Calculated properties

[DFT-HSE06] HgBiOSe (space group C2, no. 5): calculated smallest direct gap = 2.252 eV
[DFT-PBEsol] InGaBP3 (space group Cm): volume = 18.3 Å³/atom
[DFT-r2SCAN] FeGa2Te4 (space group P-42m), -3.6% uniaxial strain along [001], other dimensions held (remark: not the ground state): magnetic moment = 0.57 μB/atom
[DFT-r2SCAN] Cs4OBrI (space group I4mm, no. 107): formation energy = -1.64 eV/atom
[PET-MAD-S 1.6 (machine-learned potential)] NbRu7 (space group Fmm2, no. 42): lowest optical phonon at the zone centre (negative if imaginary) = 101.3 cm⁻¹
[DFT-r2SCAN] cassiterite (stannic oxide): volume = 12.1 Å³/atom [experimental value: volume = 11.97 Å³/atom (diffraction)]
[AM05] Ti3Pt2PdCu2Al (space group Amm2, no. 38): density of states within about 0.2 eV of the Fermi level = 0.918 states/eV per atom
[optB88-vdW] MgCd2Zn2Se5 (space group I-4m2, no. 119): hole mass (harmonic mean over directions) = 0.249 m_e
[DFT-HSE06] γ-tungstic oxide, -3% uniaxial strain along [100], other dimensions held (remark: without LO-TO splitting): highest zone-center phonon = 1113 cm-1
[HSEsol] CaZrCu2 (space group P4/mmm) (remark: doubtful): mean Fermi velocity = 3.403 10⁵ m/s
[DFT-r2SCAN] tantalum(V) oxide (Ta2O5) (space group Pmmn, no. 59) (remark: without LO-TO splitting): highest zone-center phonon = 1005 cm-1
[DFT-r2SCAN] Ti2SnN (space group P6_3/mmc, no. 194): volume = 14.5 Å³/atom
[r2SCAN+D3(BJ)] Ruddlesden-Popper Ba2ZrO4, at 6 GPa: static dielectric constant = 27.2
[PET-OMat-S+D3(BJ) (machine-learned potential)] Hf2TiSiO8 (space group I-4m2, no. 119): volume = 11.5 Å³/atom
[DFT-r2SCAN] Rb2TaF4 (space group Fmmm): formation energy = -2.27 eV/atom
[MACE-MPA-0 (machine-learned potential)] B19 VPt (space group Pmma, no. 51): lowest optical phonon at the zone centre (negative if imaginary) = 75.84 cm⁻¹
[PBEsol+SOC] Mn3Mo (space group Immm, no. 71), -0.8% biaxial strain in the (001) plane: magnetic moment = 0.81 μB/atom
[DFT (LDA)] Na7LiO4 (space group P-43m, no. 215): mean electronic relative permittivity = 3.087, long-wavelength refractive index (mean over directions) = 1.757, birefringence (extraordinary less ordinary index) = 0.000
[DFT-r2SCAN] Au3NbTe4 (space group P-43m, no. 215): volume = 30.9 Å³/atom
[PET-OMat-S (machine-learned potential)] CuAu2AgIn (space group P3m1, no. 156) (remark: without LO-TO splitting): highest zone-center phonon = 173 cm-1
[DFT-HSE06] Pt7In (space group Fm-3m) (remark: doubtful): density of states within about 0.2 eV of the Fermi level = 0.847 states/eV per atom
[DFT-r2SCAN] HgMg3Se3Te (space group P3m1, no. 156) (remark: without LO-TO splitting): highest zone-center phonon = 293 cm-1
[DFT (LDA)] BaRh2GeAs (space group Fmm2, no. 42): density of states within about 0.4 eV of the Fermi level = 0.521 states/eV per atom
[DFT-r2SCAN] In5P4Sb (space group Cm, no. 8): lattice constant a = 14.14 Å, lattice constant b = 4.268 Å, lattice constant c = 10.45 Å, density = 4.964 g/cm³, mean distance to the nearest neighbour = 2.582 Å, β of the conventional cell = 119.6 °